[PBEsol] hexagonal NaBaP (P-62m): atomic volume = 27.5 Å^3/atom [expt.: volume 28.37 Å³/atom (diffraction)]
[LAK] cubic ScRhNiZn (F-43m): atomic volume = 14.9 Å^3/atom
[SG4] K3F2Br (Immm), +4.5% uniaxial strain along [100], other dimensions held: strain energy = 3.148 meV atom⁻¹, stress along the uniaxial loading direction (positive for tension) = 1.036 GPa
[GFN1-xTB (tight binding)] Ge5Si3 (Pm) (remark: without LO-TO splitting): highest Γ-point phonon frequency = 329 cm⁻¹
[HSE06] hexagonal MoNi5 (P-62m): elastic constant C33 = 427.4 GPa, elastic constant C44 = 52.18 GPa, Hill-averaged Poisson ratio = 0.361, longitudinal wave speed c_L in a polycrystal = 5.919 km/s, polycrystalline shear wave velocity = 2.761 km/s, elastic-constant Debye temperature T_D = 415.0 K
[DD-r2SCANH] CsRbMg2Sb2 (P4mm): calculated direct gap E_g,dir = 1.941 eV
[r2SCAN] β-SrGeP2O8: ΔE_f = -2.60 eV/atom
[HSE06] monoclinic Si3Se4 (C2/m): atomic volume = 20.7 Å^3/atom